DFT results

compound & symmetry & system & experiment & functional & result \\
\hline
K4CdN2 & R-3m & - & - & GGA-PBEsol & formation energy 0.2 eV/atom \\
Tl3VSe4 & I-43m & - & - & TM & volume 28 Å³/atom \\
SrZn$_2$AlGe & Fmm2, No. 42 & - & - & HSEsol & density of states within about 0.4 eV of the Fermi level 0.190 states/eV per atom \\
rhombohedral MoS$_2$ & - & -0.8% equibiaxial strain in (0001) & unstrained MoS2 (R3m): volume 17.68 Å³/atom (diffraction) & r²SCAN+D3(BJ) & volume 18 Å³/atom \\